Calculated properties

Calculations on orthorhombic Y3AuO (#63) with r2SCAN+rVV10 yield a free path beyond which half of the heat is carried at 300 K by the Boltzmann equation in r2SCAN of 27.0 nm and a share of the heat-carrying phonons' scattering that is by four-phonon collisions at 300 K by the Boltzmann equation in r2SCAN of 6.7 %.
Calculations on trigonal YHf2N3 (#164) with r2SCAN yield a bulk modulus of 240 GPa.
With r2SCAN, we obtain for CuPS (Pnma) an electron-phonon coupling λ with 0.1 holes per atom in r2SCAN of 0.23, a logarithmic mean energy of the phonons that couple with 0.1 holes per atom in r2SCAN of 18.2 meV, a superconducting temperature by anisotropic theory with 0.1 holes per atom in r2SCAN of 0.0 K and a superconducting temperature with 0.1 holes per atom in r2SCAN of 0.0 K.
Calculations on tetragonal Li2Ni2C (#123) with r2SCAN yield a shear modulus of 51 GPa and a Young's modulus of 132 GPa.
With r2SCAN+rVV10, we obtain for Ru2SeS3 (P21) a lattice thermal conductivity in its best direction at 300 K by the Boltzmann equation in r2SCAN of 23.49 W/(m K).
Calculations on trigonal La3Bi2Se (#164) (gap: HSE06, wavelength: 193, period: 100, width: 30, height: 150) with PBEsol, with independent particles yield a film's refractive index n at 193 nm of 1.32 and a film's extinction coefficient k at 193 nm of 2.31.
With PBEsol, we obtain for monoclinic Ti3SnO8 (#3) (window: 120 400) a strongest Raman line between 120 and 400 cm⁻¹ of 307 cm⁻¹, a scattering efficiency of the strongest Raman line between 120 and 400 cm⁻¹ of 477.1 10⁻⁹ per cm and steradian, a scattering efficiency of all the Raman lines between 120 and 400 cm⁻¹, longitudinal ones aside of 1989.0 10⁻⁹ per cm and steradian, a share of the strongest Raman line between 120 and 400 cm⁻¹ in the spectrum's area of 13 % and a highest vibration at Γ, without the longitudinal shift of 784 cm⁻¹.
With Kwant, on bands from HSE06 with spin-orbit coupling, we obtain for ilmenite NaBiO3 (#148) (remark: or more, for an indirect gap, without phonons) a tunnelling resistance at zero bias of 5 log₁₀ of Ω cm².
Calculations on calcite-type ScBO3 with r2SCANh yield a formation energy of -3.31 eV per atom.
Calculations on TbCu4Hg (F-43m) with r2SCAN (remark: 4f moments left out) yield a magnetic moment of 0.00 μB per atom.
With HSE06, we obtain for orthorhombic CaTiO3 (#62) an electronic permittivity of 5.03, a lowest optical vibration at Γ of -61 cm⁻¹ and a highest vibration at Γ, with the longitudinal shift of 834 cm⁻¹. When it is measured, the electronic permittivity is 6 (square of refractive index).
Calculations on tetragonal HfMn2Ga5 (#139) with r2SCAN yield a volume of 15.3 Å³ per atom.
Calculations on rhombohedral Sc3GaO6 (#148) with r2SCANh yield a static dielectric constant of 13.3.
Calculations on the orthorhombic Lu2ZnS4(101) surface (#62) with r2SCAN yield a surface energy of 0.74 J/m².
With an optimally tuned hybrid (PBE-based), we obtain for trigonal LiNbO3 a tuned share of exact exchange at short range of 23.1 % and a spread of the Wannier function that it's tuned on of 1.10 Å².
Calculations on the trigonal Fe5Ge(01-11) surface (#164) with r2SCAN yield a work function of 3.97 eV.
Calculations on tetragonal Li3AuO3 (#136) with r2SCAN+rVV10 yield a formation energy of -1.52 eV per atom.
With a calculation of effective masses (r2SCAN on HSE06's structure, without spin-orbit coupling), we obtain for CuAu-ordered InGaP2 (#115) a density-of-states mass of the electrons of 0.11 mₑ, a density-of-states mass of the holes of 0.90 mₑ, a mean hole mass of 0.40 mₑ, an electrons' least distance to the next band, among the states near their edge of 0.56 eV, an electron mass in the lightest direction of 0.11 mₑ and an electron mass in the heaviest direction of 0.14 mₑ. In experiments on InGaP2 (alloy, F-43m), the electron mass is 0.092 m_e (film, optically detected cyclotron resonance).
Calculations on LiCrGeO4 (Imma) with Boltzmann equation in r2SCAN (remark: without scattering by spins) yield a ratio of the best direction's lattice thermal conductivity to the worst's at 300 K by the Boltzmann equation in r2SCAN of 1.16, a lattice thermal conductivity in its worst direction at 300 K by the Boltzmann equation in r2SCAN of 24.55 W/(m K) and a mean lattice thermal conductivity in r2SCAN at 300 K of 27.04 W/(m K).
With r2SCAN, we obtain for LiMn3O6 (Cm) a shear modulus of 79 GPa and a Young's modulus of 199 GPa.
With HSEsol, we obtain for orthorhombic Li2GeTe3 (#36) a magnetic moment of 0.00 μB per atom.
Calculations on tetragonal ZnAl2GeN4 (#121) with G0W0 from r2SCAN, with spin-orbit coupling where it matters, at 300 K yield a density-of-states mass of the electrons by G0W0 of 0.28 mₑ.
Calculations on monoclinic KAsTe2 (#5) with G0W0 from r2SCAN yield an electrons' onset of fast impact ionisation by G0W0 of 4.48 eV, a holes' onset of fast impact ionisation by G0W0 of 2.7 eV, a lifetime of electrons 15 eV above the conduction bottom by G0W0 of 0.47 fs and a calculated band gap by G0W0, as the ionisation rates use it of 1.45 eV.
With r2SCAN, we obtain for monoclinic Hf5NbC6 (#12) a volume of 12.2 Å³ per atom.
With Boltzmann equation in the hybrid HSE06, we obtain for orthorhombic LaYO3 (#73) a share of the lattice thermal conductivity that is tunnelling between modes at 300 K by the Boltzmann equation in HSE06 of 10.36 %, a ratio of the best direction's lattice thermal conductivity to the worst's at 300 K by the Boltzmann equation in HSE06 of 1.13, a lattice thermal conductivity in its worst direction at 300 K by the Boltzmann equation in HSE06 of 5.35 W/(m K), a mean width of the phonons, as a share of their frequency, at 300 K by the Boltzmann equation in HSE06 of 2.30 % and a mean lattice thermal conductivity in HSE06 at 300 K of 5.62 W/(m K).
With r2SCAN, we obtain for tetragonal Fe8C (#139) a density of 7.60 g/cm³, an energy above competing phases of 54 meV/atom, a cohesive energy of 4.94 eV/atom and a states at Fermi level of 0.46 per eV per atom.
With PBEsol, we obtain for tetragonal GaPO4 (#82) a magnetic moment of 0.00 μB per atom.
Calculations on monoclinic ZnSiO3 pyroxene (temperature: 300, mass of: Zn, mass: 24.3) with Boltzmann equation in r2SCAN, with Zn's mass set to 24.3 yield a share of the lattice thermal conductivity that is tunnelling between modes at 300 K by the Boltzmann equation in r2SCAN, with one element's mass changed of 16.62 %, a share of the heat-carrying phonons' scattering that is by four-phonon collisions at 300 K by the Boltzmann equation in r2SCAN, with one element's mass changed of 17.7 %, a free path beyond which half of the heat is carried at 300 K by the Boltzmann equation in r2SCAN, with one element's mass changed of 9.2 nm, a lattice thermal conductivity along a at 300 K by the Boltzmann equation in r2SCAN, with one element's mass changed of 2.98 W/(m K), a lattice thermal conductivity along b at 300 K by the Boltzmann equation in r2SCAN, with one element's mass changed of 2.61 W/(m K) and a lattice thermal conductivity along c at 300 K by the Boltzmann equation in r2SCAN, with one element's mass changed of 6.34 W/(m K).
With r2SCAN, we obtain for tetragonal CrTiTaO6 (#102) a volume of 10.7 Å³ per atom.
Calculations on cubic LiPt7 (#225) with anisotropic Eliashberg theory in r2SCAN yield a superconducting temperature by anisotropic Eliashberg theory in r2SCAN of 0.9 K.
Calculations on Fe5Ir (P-3m1) with r2SCAN yield a formation energy of -0.12 eV per atom.
With r2SCAN+rVV10, we obtain for monoclinic Na2ZrS3 (#12) a magnetic moment of 0.00 μB per atom.